Computed values

With DFT (r2SCAN), we obtain for bismuth oxide fluoride in Pbcm a frequency of the highest optical mode at q = 0 neglecting LO–TO splitting of 573 1/cm.
With DFT (r2SCAN), we obtain for technetium phosphide (TcP) in Pnma a frequency of the highest optical mode at q = 0 neglecting LO–TO splitting of 433 1/cm, a min. optical phonon freq. of 101 1/cm and an RMS phonon frequency of 270 1/cm.
In the lab, Ba2CaTeO6 (Fm-3m) shows a highest zone-centre phonon of 748 cm⁻¹ (powder, Raman). With DFT (r2SCAN), we obtain for Ba2CaTeO6 in Fm-3m a frequency of the highest optical mode at q = 0 neglecting LO–TO splitting of 745 1/cm, a position of the strongest Raman peak between 700 and 1400 cm⁻¹ of 745 1/cm, a Raman scattering efficiency of the strongest peak in the 700–1400 cm⁻¹ range of 141.2 10⁻⁹ per cm and steradian, a total Raman dS/dΩ (non-LO modes, 700–1400 cm⁻¹) of 141.2 10⁻⁹ per cm and steradian and an integrated intensity of the strongest Raman peak between 700 and 1400 cm⁻¹ relative to the whole spectrum of 53 %.
With DFT (r2SCAN), we obtain for potassium actinium oxide (KAcO₂) in R3̄m a frequency of the highest optical mode at q = 0 neglecting LO–TO splitting of 396 1/cm, a position of the strongest Raman peak between 120 and 400 cm⁻¹ of 275 1/cm, a Raman scattering efficiency of the strongest peak in the 120–400 cm⁻¹ range of 132.0 10⁻⁹ per cm and steradian, a total Raman dS/dΩ (non-LO modes, 120–400 cm⁻¹) of 135.3 10⁻⁹ per cm and steradian and an integrated intensity of the strongest Raman peak between 120 and 400 cm⁻¹ relative to the whole spectrum of 98 %.
Calculations on TaCr3H8 in Pm-3m with DFT (r2SCAN) yield a frequency of the highest optical mode at q = 0 neglecting LO–TO splitting of 1444 1/cm, a min. optical phonon freq. of 145 1/cm and a H vibrational wavenumber (in phase with its own images) of 1122 1/cm.
With r2SCAN+rVV10, we obtain for thallium aluminum oxide (TlAlO₂) in I4̄2d a frequency of the highest optical mode at q = 0 neglecting LO–TO splitting of 878 1/cm.
With DFT (r2SCAN), we obtain for Na₂Zn₂AsP in P4mm a frequency of the highest optical mode at q = 0 neglecting LO–TO splitting of 286 1/cm, a position of the strongest Raman peak of 217 1/cm, a Raman efficiency of the most intense line above 50 cm⁻¹ of 436.4 10⁻⁹ per cm and steradian, a total Raman dS/dΩ (non-LO modes with ω > 50 cm⁻¹) of 1188.0 10⁻⁹ per cm and steradian and an integrated intensity of the dominant Raman line normalised to the sum over all lines above 50 cm⁻¹ (LO lines excluded) of 37 %.
With r2SCAN+rVV10, we obtain for cesium tantalum sulfide (Cs₃TaS₄) in I4̄3m a frequency of the highest optical mode at q = 0 neglecting LO–TO splitting of 425 1/cm, a position of the strongest Raman peak between 120 and 400 cm⁻¹ of 181 1/cm, a Raman scattering efficiency of the strongest peak in the 120–400 cm⁻¹ range of 428.0 10⁻⁹ per cm and steradian, a total Raman dS/dΩ (non-LO modes, 120–400 cm⁻¹) of 452.7 10⁻⁹ per cm and steradian and an integrated intensity of the strongest Raman peak between 120 and 400 cm⁻¹ relative to the whole spectrum of 68 %.
Calculations on Li₂Ge₂Br₃Cl₃ in R3 with DFT (r2SCAN) yield a frequency of the highest optical mode at q = 0 neglecting LO–TO splitting of 308 1/cm, a position of the strongest Raman peak between 120 and 400 cm⁻¹ of 139 1/cm, a Raman scattering efficiency of the strongest peak in the 120–400 cm⁻¹ range of 316.6 10⁻⁹ per cm and steradian, a total Raman dS/dΩ (non-LO modes, 120–400 cm⁻¹) of 1521.8 10⁻⁹ per cm and steradian and an integrated intensity of the strongest Raman peak between 120 and 400 cm⁻¹ relative to the whole spectrum of 13 %.
Calculations on Ca2ReH6 in Fm-3m with DFT (r2SCAN) yield a frequency of the highest optical mode at q = 0 neglecting LO–TO splitting of 1882 1/cm, a min. optical phonon freq. of 161 1/cm and a H vibrational wavenumber (in phase with its own images) of 1128 1/cm.
Calculations on cesium magnesium trichloride in P6₃/mmc with r2SCAN+rVV10 yield a frequency of the highest optical mode at q = 0 neglecting LO–TO splitting of 389 1/cm, a position of the strongest Raman peak between 120 and 400 cm⁻¹ of 257 1/cm, a Raman scattering efficiency of the strongest peak in the 120–400 cm⁻¹ range of 49.8 10⁻⁹ per cm and steradian, a total Raman dS/dΩ (non-LO modes, 120–400 cm⁻¹) of 78.1 10⁻⁹ per cm and steradian and an integrated intensity of the strongest Raman peak between 120 and 400 cm⁻¹ relative to the whole spectrum of 55 %.
Calculations on KNa(NO2)2 in Fddd with DFT (r2SCAN) yield a frequency of the highest optical mode at q = 0 neglecting LO–TO splitting of 1363 1/cm, a frequency ω of the phonon with the highest infrared intensity of 1256 1/cm, a strongest IR peak intensity normalized to the sum of all IR intensities of 75 %, an IR intensity of the strongest mode of 1818 km/mol per formula unit and a ΣI_IR/V (all modes) of 19.63 km/mol per Å³.